We ran PBE on SiGe<sub>5</sub>N<sub>8</sub> [Pm] and found that its volume per atom is 12 Å³/atom.
We ran PBEsol on AuPAsI [Pmm2] (remark: doubtful) and found that its volume per atom is 23 Å³/atom.
We ran PBEsol on GeSi<sub>3</sub>O<sub>8</sub> [P2/m] (ε<sub>biax</sub> = +3% in the (001) plane) and found that its volume per atom is 9 Å³/atom.
When TiMoSi4 [F222] (-1% uniaxial strain along [100]) is calculated with PBEsol, the volume per atom is 13 Å³/atom.
When Hf2TiNiSi4 [Pm] is calculated with r2SCAN, the volume per atom is 16 Å³/atom.
When TiSnS<sub>4</sub> [P2/m] is calculated with vdW-DF, the volume per atom is 24 Å³/atom.
We ran MACE-MPA-0 (machine-learned potential) on MgSnO<sub>3</sub> [C2/m] and found that its volume per atom is 13 Å³/atom.
We ran GFN1-xTB (tight binding) on Ga<sub>3</sub>P<sub>2</sub>As [P-4m2] (under uniaxial strain of +2.25% in the [100] direction) and found that its volume per atom is 23 Å³/atom.
When Co3Ge2S2 [R-3m] (-1.2% uniaxial strain along [0001]) is calculated with PBEsol, the volume per atom is 13 Å³/atom.
We ran PBE on Li6SbBi [R-3m] (+1% biaxial strain in the (0001) plane) and found that its volume per atom is 19 Å³/atom.
When Nb<sub>3</sub>WO<sub>8</sub> [P2/m] (pressurized to 10 GPa) is calculated with PBE, the volume per atom is 11 Å³/atom.
Experiment gives Ta2C (P-3m1) at ambient pressure a volume of 13.77 Å³/atom (293 K, diffraction). When α-Ta<sub>2</sub>C (pressurized to 15 GPa) is calculated with PET-MAD-S 1.6 (machine-learned potential), the volume per atom is 13 Å³/atom.
We ran r2SCAN+rVV10 on Ba<sub>5</sub>Cl<sub>2</sub>Br<sub>8</sub> [P4/n] and found that its volume per atom is 34 Å³/atom.
When Zn<sub>2</sub>STe [P3m1] is calculated with PBEsol, the volume per atom is 23 Å³/atom.
We ran PET-OMat-S (machine-learned potential) on W<sub>2</sub>GeSi<sub>3</sub> [Amm2] (ε<sub>biax</sub> = +1.6% in the (001) plane) and found that its volume per atom is 14 Å³/atom.
We ran PBE on MgZnO<sub>2</sub> [Cmmm] and found that its volume per atom is 13 Å³/atom.
We ran PET-OMat-S+D3(BJ) (machine-learned potential) on ZnTiO<sub>3</sub> [Pna2<sub>1</sub>] (ε<sub>biax</sub> = +1.5% in the (001) plane) and found that its volume per atom is 10 Å³/atom.
When PdRuFe<sub>4</sub> [Cmme] is calculated with MACE-MPA-0 (machine-learned potential), the volume per atom is 13 Å³/atom.
When Cu5S3Se2 [R3m] is calculated with PBE, the volume per atom is 19 Å³/atom.
When Pb<sub>2</sub>SnTiO<sub>6</sub> [P4mm] (pressurized to 6 GPa) is calculated with LDA, the volume per atom is 12 Å³/atom.
When Ni4GeSi3 [R3] is calculated with PBE, the volume per atom is 12 Å³/atom.
Measurements on ZnV2O6 (C2) at ambient pressure find a volume of 11.07 Å³/atom (diffraction). When brannerite-type ZnV2O6 [C2/m] (at 6 GPa) is calculated with MACE-MPA-0 (machine-learned potential), the volume per atom is 11 Å³/atom.
We ran MACE-MPA-0 (machine-learned potential) on InCu<sub>3</sub>O<sub>2</sub> [Pmma] (pressurized to 16 GPa) and found that its volume per atom is 12 Å³/atom.
When Na<sub>4</sub>PtPdF<sub>12</sub> [R-3m] is calculated with PET-MAD-S 1.6 (machine-learned potential), the volume per atom is 13 Å³/atom.